DFT results

Calculations on CoAgSn2 (space group Pmn21) with PET-OMat-S (machine-learned potential) yield a formation energy of 0.09 eV/atom.

Calculations on SnCdO2 (space group P4mm) with PBE+D3(BJ) yield a calculated band-gap energy of 0.58 eV.

With MS2, we obtain for LiMgAs (space group F-43m) (+1.5% uniaxial strain along [001]) a strain energy of 1.171 meV per atom and a uniaxial normal stress (compression negative) of 1.354 GPa.

With PBEsol, we obtain for Ru2C3 (space group P63/mmc) a DOS within ~0.2 eV of EF of 0.572 states/eV per atom.

With r2SCAN, we obtain for Na4SnO3 (space group Cc) (biaxially strained by -1.6% in the (100) plane) an average electron effective mass of 1.40 m₀.

Calculations on Fe2CoPt5Ni2 (space group P4mm) (+1% biaxial strain in the (100) plane) with PBE yield a net magnetization of 1.09 μB per atom.

With BLYP, we obtain for GeBi3SbS7 (space group P3m1) (remark: doubtful: it includes the strain energy of another functional's geometry) a formation energy of -0.24 eV/atom.

With PET-MAD-S 1.6 (machine-learned potential), we obtain for Ni3Sn4 (space group C2/m) (uniaxial strain ∥ [010]: +1%) a strain energy of 0.535 meV per atom and a uniaxial normal stress (compression negative) of 0.983 GPa.

With B3PW91, we obtain for Ge3SSeTe (space group P3m1) a calculated band-gap energy of 1.25 eV.

Calculations on ScYAl2O6 (space group P-3m1) with B3LYP yield a calculated band-gap energy of 6.16 eV.

Calculations on Pd8In3Bi (space group P-6m2) with PBEsol (remark: doubtful: it includes the strain energy of another functional's geometry) yield a formation energy of -0.40 eV/atom.

When Mo2N (I41/amd) is measured, the volume is 11.76 Å³/atom (diffraction). With LAK, we obtain for Mo2N (space group R-3m) a volume of 12.4 Å^3/atom.

Calculations on Rb2AgSbCl6 (space group Fm-3m) with HSE06@PBE yield a calculated band-gap energy of 2.14 eV.

With PET-OMat-S (machine-learned potential), we obtain for Pb5SnSe6 (space group P2/m) (biaxially strained by +1.6% in the (010) plane) a strain energy of 3.649 meV per atom and a mean in-plane stress σ∥ (positive = tensile) of 1.197 GPa.

Calculations on akimotoite (MgSiO3) (space group R-3) (biaxially strained by -3% in the (0001) plane) with PBE yield a (0001) out-of-plane strain of 1.345 %.

With PBEsol, we obtain for SnGe2Se2Te (space group Immm) a volume of 24.6 Å^3/atom.

Calculations on LaCrGa (space group P21/c) with PBE yield a volume of 23.1 Å^3/atom.

Calculations on Ni2InSb (space group P21) (at 16 GPa) with r2SCAN yield a volume of 14.6 Å^3/atom.

Calculations on Li2MnO2 (space group P-3m1) with HSE03 yield a net magnetization of 1.00 μB per atom.

With SevenNet-0 (machine-learned potential), we obtain for ZrSiC2 (space group Cm) a volume of 13.3 Å^3/atom.

When unstrained Te (P3121) is measured, the band gap is 0.33 eV (0 K). With GW (G₀W₀@PBEsol), we obtain for trigonal Te (biaxially strained by -0.5% in the (0001) plane) a calculated minimum direct energy gap of 0.408 eV.

Calculations on cubic Laves phase ScNi2 with WC yield a DOS within ~0.2 eV of EF of 0.719 states/eV per atom.

With GFN1-xTB (tight binding), we obtain for InGa5As5Sb (space group P3m1) (-2.4% biaxial strain in the (0001) plane) a strain energy of 11.18 meV per atom and a mean in-plane stress σ∥ (positive = tensile) of -3.108 GPa.

When NiCo (alloy, Fm-3m) is measured, the saturation moment per atom is 1.235 μB (magnetic induction). With PBEsol, we obtain for L10 NiCo (space group P4/mmm) a net magnetization of 1.14 μB per atom.